Calculated properties

C14H12O8S4 [P-1] by r²SCAN+D3(BJ) => mean atomic volume 11.0 Å^3/atom [experiment: volume = 11.43 Å³/atom (100 K, diffraction)]
Na5NpO6 [C2/m], +2.25% isotropic strain within the (100) plane by PET-OMat-S+D3(BJ) (machine-learned potential) => mean atomic volume 13.1 Å^3/atom [experiment: unstrained Na5NpO6 (C2/m): volume = 13.07 Å³/atom (298 K, diffraction)]
Pt4NiCu5 [P4/mmm] by vdW-DF-C09 (remark: doubtful: it includes the strain energy of another functional's geometry) => E_form -0.06 eV atom⁻¹
Pb4BeS4Te [I4/m] by MACE-MPA-0 (machine-learned potential) => elastic tensor component C44 3.45 GPa, VRH Poisson's ratio 0.356
LaWO4 [I41/a] by optPBE-vdW (remark: doubtful: the average over energy may be far from the value at the Fermi level itself, and can even change the other way) => DOS within ~0.4 eV of E_F 0.533 states/eV per atom
carbon bisulfide [P42/mnm] by MACE-MPA-0+D3(BJ) (machine-learned potential) (remark: doubtful: it relaxed to a cell whose proportions differ from the given one's by over 8%) => mean atomic volume 27.9 Å^3/atom
Fe2WCSn [P4/mmm], +2% isotropic strain within the (001) plane by optB86b-vdW+SOC => magnetization M 0.71 μB per atom
Pt3TeSe3S2 [Cm], -4.5% isotropic strain within the (010) plane by HSE06 hybrid DFT => theoretical E_g 0.00 eV
YTaN2O [Pmc21], at 20 GPa by r2SCAN meta-GGA => theoretical minimum direct band gap 1.698 eV [experiment: YTaN2O (alloy, Pnma) at ambient pressure: band gap = 2.1 eV (diffuse reflectance)]
Hf7AlC2N2 [Pmm2], +1.5% isotropic strain within the (001) plane by r2SCAN meta-GGA => maximum first-shell bond length around aluminum 2.074 Å, strain perpendicular to the (001) plane -0.947 %
chalcopyrite magnesium silicon nitride [I-42d], +2.4% biaxial strain in (001), no Poisson relaxation by DFT (PBEsol) => min. optical phonon freq. at Γ (imag. as negative) 263.0 cm-1, one-third of the trace of the high-frequency dielectric tensor 4.578, n_avg (long-wavelength limit, mean over directions) 2.140, birefringence Δn (n_e − n_o) 0.076
Nb2PtAl3 [P63/mmc] by rev-vdW-DF2 (remark: doubtful: it includes the strain energy of another functional's geometry) => E_form -0.68 eV atom⁻¹
Si2H8N2 [P21/c] by HSE06+D3 => mean atomic volume 10.8 Å^3/atom
V7W5 [Cmmm] by PET-OMat-S (machine-learned potential) => E_form -0.05 eV atom⁻¹
CaMnF6 [P312] by OFR2 (remark: doubtful) => average electron effective mass 9.14 mₑ
Pt3Ni3VSi2 [I-4m2], at 6 GPa by r2SCAN meta-GGA => optical reflectivity at a wavelength of 589 nm 66.84 %, 589 nm refractive index 2.942, imaginary part of the refractive index at 589 nm 4.466, 193 nm refractive index 1.344, imaginary part of the refractive index at 193 nm 2.028
TaFeN4 [P21212] by HSEsol => DOS within ~0.4 eV of E_F 0.300 states/eV per atom
diarsenic tritelluride, isolated sheet by PBEsol+D3 => E_vac − E_VBM 4.75 eV
TiSnPtS6 [R3], +1% biaxial strain in the (0001) plane by rev-vdW-DF2 => average electron effective mass 1.13 mₑ
CsRbAg2Br6 [P4/mmm], P4/mmm configuration, 33% heteroatomic pairs by optB88-vdW (remark: doubtful: it includes the strain energy of another functional's geometry) => relative energy E_rel (reference: I-4m2 ordering) -1.121 meV per atom
SrCuMnGe2 [I-4m2], +3% uniaxial strain along [001], other dimensions held by HSEsol => theoretical E_g 0.00 eV
K2CdGeSe3S [P2] by HSE06 hybrid DFT => density ρ 3.999 g/cm3, mean nearest-neighbor separation 2.624 Å, cell parameter a 6.808 Å, b 8.060 Å, lattice constant c 8.055 Å, β (conventional cell) 90.13 degrees
WRh2Al [P4/mmm], +2% biaxial strain in the (100) plane by r2SCAN meta-GGA => lattice constant c 7.115 Å, density ρ 12.10 g/cm3, mean nearest-neighbor separation 2.640 Å, smallest first-neighbour distance of tungsten 2.765 Å, maximum first-shell bond length around tungsten 2.878 Å, strain perpendicular to the (100) plane -1.088 %
Na4SrAs2 [R-3m] by mBEEF => theoretical minimum direct band gap 1.249 eV
Hf2ZrCo [Cmc21], -1.6% axial strain in the [100] direction by r²SCAN-L => DOS within ~0.2 eV of E_F 1.211 states/eV per atom
RhAgNiAl5 [P3m1], at 4 GPa by PET-OMat-S (machine-learned potential) => mean atomic volume 15.0 Å^3/atom
FeCoMnNi [P2/m], on the lattice of FeCoPtNi by DFT (PBEsol) => mean nearest-neighbor separation 2.540 Å, average nearest-neighbor distance at the 12-coordinate Mn site 2.570 Å
YIrP [P-6m2] by r2SCAN meta-GGA => density ρ 9.146 g/cm3, mean nearest-neighbor separation 2.574 Å, cell parameter a 4.020 Å, lattice constant c 4.048 Å, average nearest-neighbor distance at the 3-coordinate Ir site 2.321 Å
ZnSbSe2I [C2/m] by DFT (PBEsol) => directionally averaged hole effective mass (harmonic mean) 0.431 mₑ
RbMgCrCl6 [P312], with the lattice vectors of RbMgCrBr6 by HLE16 (remark: doubtful) => directionally averaged hole effective mass (harmonic mean) 7.260 mₑ
AlSbSe [P21/m], on the lattice of AlBiSe by HSE06+D3 => mean nearest-neighbor separation 2.509 Å, average nearest-neighbor distance at the 3-coordinate Sb site 2.773 Å
Fe2NiB [I-4], uniaxial ε_[100] = +4.5%, ε_⊥ = 0 by r2SCAN meta-GGA => theoretical E_g 0.00 eV